First-principles data

## LiSrSb (P4/nmm)
DFT-PBEsol results
remark: without LO-TO splitting
highest zone-center phonon: 361 cm-1

## In4NPAs2 (I-4, #82)
GFN1-xTB (tight binding) results
remark: without LO-TO splitting
highest zone-center phonon: 396 cm-1

## Al2Y6N (Fm-3m, #225)
DFT-PBEsol results
remark: without LO-TO splitting
highest zone-center phonon: 423 cm-1

## Sn2LaNaO6 (R3, #146)
DFT-HSE06 results
remark: without LO-TO splitting
highest zone-center phonon: 773 cm-1

## In2LaCsBr6 (R3, #146)
DFT-PBEsol results
remark: without LO-TO splitting
highest zone-center phonon: 152 cm-1

## epsilon-InSe, +1.5% [11-20] uniaxial strain, lateral dimensions fixed
DFT (LDA) results
remark: without LO-TO splitting
highest zone-center phonon: 228 cm-1
measured: unstrained InSe (P-6m2): highest zone-centre phonon 226 cm⁻¹ (Raman scattering)

## AgIrBa2C (P4/mmm, #123)
DFT-PBEsol results
remark: without LO-TO splitting
highest zone-center phonon: 736 cm-1

## NiPdAg2O4 (P2/m), +2% biaxial strain in the (001) plane, other dimensions held
DFT-r2SCAN results
remark: without LO-TO splitting
highest zone-center phonon: 608 cm-1

## Al4Co2Mn (R-3m, #166)
DFT-r2SCAN results
remark: not the ground state; without LO-TO splitting
highest zone-center phonon: 390 cm-1

## OsNaKO4 (I-4, #82)
DFT-PBEsol results
remark: without LO-TO splitting
highest zone-center phonon: 888 cm-1

## InAl2BAs4 (P3m1)
MACE-MPA-0 (machine-learned potential) results
remark: without LO-TO splitting
highest zone-center phonon: 432 cm-1

## HfTe2 (I4/mmm, #139)
rVV10 results
remark: without LO-TO splitting
highest zone-center phonon: 148 cm-1

## AuPt5 (P4/mmm, #123)
DFT-HSE06 results
remark: without LO-TO splitting
highest zone-center phonon: 194 cm-1

## Zn4BeSSe4 (R3m, #160)
DFT-PBEsol results
remark: without LO-TO splitting
highest zone-center phonon: 524 cm-1

## AgNi4Sc (F-43m, #216)
DFT-PBEsol results
remark: without LO-TO splitting
highest zone-center phonon: 367 cm-1

## HgCs2SiSe4 (I-4, #82)
DFT-r2SCAN results
remark: without LO-TO splitting
highest zone-center phonon: 396 cm-1

## CdSrO2 (Pnma, #62)
DFT-PBEsol results
remark: without LO-TO splitting
highest zone-center phonon: 527 cm-1

## PdYLiGe (F-43m, #216)
SevenNet-0 (machine-learned potential) results
remark: without LO-TO splitting
highest zone-center phonon: 335 cm-1

## Al4Pt2Co (R-3m, #166), -1.2% biaxial strain parallel to (0001)
MACE-MPA-0 (machine-learned potential) results
remark: without LO-TO splitting
highest zone-center phonon: 330 cm-1

## AuPtHf2 (Cmmm, #65)
DFT-PBEsol results
remark: doubtful: it relaxed to a cell whose proportions differ from the given one's by over 8%; without LO-TO splitting
highest zone-center phonon: 150 cm-1

## CaO (P63/mmc), +0.75% biaxial strain in the (0001) plane
r2SCAN+D4 results
remark: without LO-TO splitting
highest zone-center phonon: 533 cm-1
measured: unstrained CaO (Fm-3m): highest zone-centre phonon 295 cm⁻¹ (infrared dielectric response)

## MnP-type PtGe (Pnma, #62), +1.5% biaxial strain parallel to (100)
DFT-PBEsol results
remark: without LO-TO splitting
highest zone-center phonon: 247 cm-1

## C5P4 (R3c, #161), under 1.5 GPa
HSE06+D3(BJ) results
remark: without LO-TO splitting
highest zone-center phonon: 1605 cm-1

## MoTi3Si2 (Fmm2, #42)
DFT-PBEsol results
remark: without LO-TO splitting
highest zone-center phonon: 466 cm-1